## rocksalt NZr (Fm-3m, no. 225)
LAK results
volume per atom: 12.4 A^3/atom
measured: volume 11.99 Å³/atom (diffraction)

## Hg2STe (P-4m2, no. 115), uniaxial strain ε = +0.5% along [001]
DFT (PBEsol) results
volume per atom: 29.9 A^3/atom

## Pb5S4Se (I4/mmm, no. 139), at 1.5 gigapascals
DFT-LDA results
volume per atom: 25.0 A^3/atom

## GaN7Sc6 (Immm, no. 71), +0.5% equibiaxial strain in (001)
SevenNet-l3i5 (machine-learned potential) results
volume per atom: 11.4 A^3/atom

## GeS2 (Ibam, no. 72)
PET-OMAD-S+D3(BJ) (machine-learned potential) results
remark: doubtful: it relaxed to a cell whose proportions differ from the given one's by over 8%
volume per atom: 23.3 A^3/atom
measured: GeS2 (I-42d): volume 22.88 Å³/atom (diffraction)

## Fe4N (Pm-3m, no. 221), uniaxial strain ε = +1% along [001]
SevenNet-0 (machine-learned potential) results
volume per atom: 10.1 A^3/atom
measured: unstrained Fe4N (P-43m): volume 10.89 Å³/atom (diffraction)

## NiAs-type PtSn (P63/mmc), +1% uniaxial strain along [11-20]
DFT (PBE) results
volume per atom: 20.9 A^3/atom
measured: unstrained PtSn (P63/mmc): volume 19.81 Å³/atom (diffraction)

## AgInSeS (I212121)
vdW-DF-cx results
volume per atom: 26.3 A^3/atom

## MoSiC2 (P63mc)
DFT (PBE) results
volume per atom: 11.7 A^3/atom

## NbP (P63/mmc, no. 194), atoms initially in the NiAs-type arrangement
MACE-MPA-0 (machine-learned potential) results
volume per atom: 15.8 A^3/atom

## Al2SnZr (Pmm2, no. 25), uniaxial strain ε = -1% along [100]
PET-OMat-S (machine-learned potential) results
volume per atom: 20.2 A^3/atom

## CuNbO3 (R-3c), -3.6% uniaxial strain along [1-100]
DFT-LDA results
volume per atom: 10.6 A^3/atom
measured: unstrained CuNbO3 (C2/m): volume 13.54 Å³/atom (diffraction)

## cubic PbHfO3 (Pm-3m)
DFT (PBE) results
volume per atom: 14.5 A^3/atom
measured: PbHfO3 (Pbam): volume 14.12 Å³/atom (diffraction)

## AgH2N (I-4), at 2 GPa
PET-OMat-S (machine-learned potential) results
volume per atom: 10.6 A^3/atom

## Bi2K4Zn (C2221, no. 20)
DFT (PBEsol) results
volume per atom: 39.6 A^3/atom
measured: volume 40.82 Å³/atom (293 K, diffraction)

## TaAl (R-3m)
DFT-LDA results
volume per atom: 16.5 A^3/atom

## α-quartz O2Si
WC results
volume per atom: 12.0 A^3/atom
measured: volume 12.56 Å³/atom (diffraction)

## Li5GaN2Te (P4/mmm)
PET-OMat-S (machine-learned potential) results
volume per atom: 16.1 A^3/atom

## Al2InN5Sc2 (R3m, no. 160), R3m site ordering, fraction of unlike pairs = 12%
PET-OMat-S (machine-learned potential) results
volume per atom: 10.6 A^3/atom

## NbO6Pb2Ti (P4/mmm, no. 123)
SevenNet-l3i5 (machine-learned potential) results
volume per atom: 13.2 A^3/atom

## HfSi3C4 (R3m)
DFT (PBEsol) results
volume per atom: 11.6 A^3/atom

## Al4Fe15Ti (P4/mmm, no. 123)
DFT (PBE) results
volume per atom: 12.2 A^3/atom

## FNaNb4O5 (P4/mmm, no. 123), +2% equibiaxial strain in (001)
DFT (PBEsol) results
volume per atom: 13.1 A^3/atom

## half-Heusler HoPtSb
PET-OMat-S (machine-learned potential) results
volume per atom: 23.9 A^3/atom